Computed values

PBEsol gives CoCu [P-6m2] a magnetization M of 0.82 μ_B/atom. HSE06 predicts that Cu₂GaAlO₄ [P-3m1] has a calculated lowest direct bandgap of 4.064 eV. As measured, ZrO2 (tetragonal, P42/nmc) at ambient pressure has a highest zone-centre phonon of 648 cm⁻¹ (powder, Raman spectroscopy). PBE predicts that tetragonal zirconium(IV) oxide (pressurized to 2 GPa) (remark: without LO-TO splitting) has an ω_max(Γ) of 629 cm^-1. r2SCAN predicts that AgCu₂In [F-43m] (pressurized to 6 GPa) has an electronic density of states near the Fermi level (within about 0.2 eV) of 0.249 states/eV per atom and a ⟨v_F⟩ of 13.59 10⁵ m/s. LDA gives In₂GaAlO₆ [Cm] (shear strain of +2.25% between the [001] and [010] directions) a calculated lowest direct bandgap of 1.891 eV. PBE+D3(BJ) gives SbGaSe₂Te [Cm] (under biaxial strain of -1.5% in the (100) plane) a calculated VBM–CBM gap of 0.00 eV. PBEsol predicts that WReO6 [P4/mmm] has a heat of formation of -1.97 eV/atom. LDA gives thorium(IV) oxide (ThO₂) [Fm-3m] (under biaxial strain of -2% in the (001) plane) (remark: doubtful) a directional harmonic mean hole mass ⟨1/m_h*⟩⁻¹ of 1.190 m_0. HSE06@PBE predicts that a sheet of Sn₃Se₅S (biaxial strain ε_∥ = +2%) has a calculated VBM–CBM gap of 1.60 eV. GFN1-xTB (tight binding) predicts that Sn2Ge3Si3 [Pm] (-1.2% biaxial strain in the (001) plane) has an E_strained − E_unstrained of 2.716 meV/atom and an average in-plane stress (tensile positive) of -1.466 GPa. MACE-MPA-0 (machine-learned potential) gives SnSi₃O₈ [C2/m] (shear strain of +4.5% between the [100] and [010] directions) an E_strained − E_unstrained of 10.12 meV/atom and a shearing stress of 7.905 GPa. PBEsol gives BeCd₂HgS₄ [Pmm2] a heat of formation of -0.58 eV/atom. PET-OMat-S (machine-learned potential) predicts that half-Heusler CuCdSb has a volume of 21.5 Å^3/atom. Measurements on unstrained La2O2S (P-3m1) find a volume of 19.70 Å³/atom (diffraction). MACE-MPA-0 (machine-learned potential) gives hexagonal lanthanum oxysulphide [P-3m1] (-2.4% uniaxial strain parallel to [0001]) a volume of 19.7 Å^3/atom. r2SCAN gives CdI2-type manganous iodide (pressurized to 4 GPa) (remark: not the ground state) a magnetization M of 1.67 μ_B/atom. MACE-MPA-0 (machine-learned potential) gives HfSi₄C₅ [I-4] a frequency of the lowest Γ-point optical mode (negative values denote imaginary frequencies) of 138.7 cm^-1. PBE predicts that Co₂Ni₂GeSi₃ [Pm] has a density ρ of 6.593 g/cm3, a mean nearest-neighbor separation of 2.293 Å, a unit cell dimension a of 5.277 Å, a cell parameter along the b axis of 3.197 Å, a unit-cell parameter c of 5.854 Å and a conventional unit cell angle β of 90.08 °. PET-OMat-S (machine-learned potential) predicts that NbCo2Ga [P4/mmm] has an elastic tensor component C44 of 97.27 GPa, a Poisson's ratio (Hill) of 0.326, a longitudinal wave velocity of the polycrystalline aggregate of 5.641 km s⁻¹, an aggregate shear-wave velocity V_S of 2.869 km s⁻¹ and a θ_D from elastic constants of 406.1 K. SevenNet-l3i5 (machine-learned potential) predicts that KLaZr₂O₆ [I-42m] (under biaxial strain of -3.6% in the (001) plane) has an E_strained − E_unstrained of 30.86 meV/atom and an average in-plane stress (tensile positive) of -9.804 GPa. optB88-vdW predicts that α-hafnium nitride bromide (pressurized to 2 GPa) has a calculated VBM–CBM gap of 2.31 eV. PBE predicts that B2 TiZn [Pm-3m] (+0.8% biaxial strain in the (001) plane) has an E_strained − E_unstrained of 0.481 meV/atom and an average in-plane stress (tensile positive) of 0.872 GPa. As measured, RbF (Fm-3m) has a volume of 22.43 Å³/atom (diffraction). PBE gives rock-salt RbF [Fm-3m] a volume of 23.7 Å^3/atom. HSEsol gives CdV₂Se₄ [Fd-3m] a largest single-site spin moment (m_max) of 1.984 Bohr magnetons. PBE predicts that a sheet of HfZrSe₄ (uniaxial strain of +3% parallel to the shortest primitive vector) has an electron affinity (EA) of 5.14 eV. PBE predicts that ScInN₂ [R-3m] has an elastic tensor component C13 of 86.13 GPa, an elastic tensor component C33 of 333.3 GPa and an elastic tensor component C44 of 74.28 GPa. PBE gives Fe6TeSe5 [R3] (at 8 GPa) a magnetization M of 0.00 μ_B/atom. When BaO (Fm-3m) is measured, the refractive index is 1.98 (at 589 nm, made by fusion). When BaO (rock-salt, Fm-3m) is measured, the electronic permittivity is 3.8. PBE predicts that NiAs-type BaO [P63/mmc] has a frequency of the lowest Γ-point optical mode (negative values denote imaginary frequencies) of 74.53 cm^-1, a direction-averaged optical dielectric constant of 4.493, a directionally averaged long-wavelength refractive index of 2.120 and a refractive index difference n_e − n_o of 0.057. PBE gives zinc monosulfide (ZnS) [P6₃/mmc] a relative energy vs. the sphalerite-type polymorph of 338.4 meV/atom. revPBE gives trisodium arsenide (Na₃As) [Fm-3m] a calculated VBM–CBM gap of 0.34 eV. PW91 predicts that HfRuMoN₃ [I4mm] (pressurized to 8 GPa) has an electronic density of states near the Fermi level (within about 0.2 eV) of 0.802 states/eV per atom. PBEsol gives lithium zinc nitride (LiZnN) [P2₁/c] an aggregate shear-wave velocity V_S of 3.253 km s⁻¹ and a θ_D from elastic constants of 482.9 K. r2SCAN predicts that Zr2CN [R-3m] (+3% biaxial strain in the (0001) plane) has a unit cell dimension a of 3.387 Å, a unit-cell parameter c of 15.86 Å, a density ρ of 6.592 g/cm3, a mean nearest-neighbor separation of 2.357 Å, a d_min(Zr–first shell) of 2.354 Å and a largest Zr–ligand distance in the first coordination shell of 2.366 Å.